First-principles data

compound & symmetry & case & experiment & method & remark & theoretical VBM–CBM gap [eV] \\
\hline
WMoRuCo5 & C2, #5 & -0.8% strain applied along the [010] axis & - & r²SCAN+rVV10 & - & 0.00 \\
HfTiNi2Si2 & R3m & -1.5% biaxial strain in the (0001) plane & - & PBEsol+DMFT & - & 0.59 \\
C6H15Cl3CuN2O & Pna2_1, #33 & - & - & B1WC & - & 2.69 \\
IrRhGe4 & P4/mmm & - & - & HSE & - & 0.00 \\
rhombohedral LaAlO3 & - & biaxially strained by -1% in the (10-10) plane & unstrained LaAlO3 (R-3c): band gap 5.6 eV (single crystal, optical measurement) & rev-vdW-DF2 & - & 3.74 \\
NiAg4Cu3 & C2/m & on the lattice of Ag4PtCu3 & - & GGA-PBEsol & - & 0.00 \\
InB3N3Sb & Cm & - & - & HSE12s & doubtful: it relaxed to a cell whose proportions differ from the given one's by over 8% & 0.00 \\
Cu2SiSe3 & Cc & -0.8% biaxial strain in the (010) plane & - & r²SCAN & - & 0.75 \\
Cd3Zn4SSe6 & Cm, #8 & +1.5% strain applied along the [010] axis & - & GGA-PBEsol & - & 0.85 \\
WTiMo2Se8 & Imm2, #44 & - & - & rev-vdW-DF2 & - & 0.00 \\
LaPdSi2 & Cmcm, #63 & - & - & HSE & - & 0.00 \\
AcCuTeO6 & P312, #149 & - & - & N12-SX & - & 2.59 \\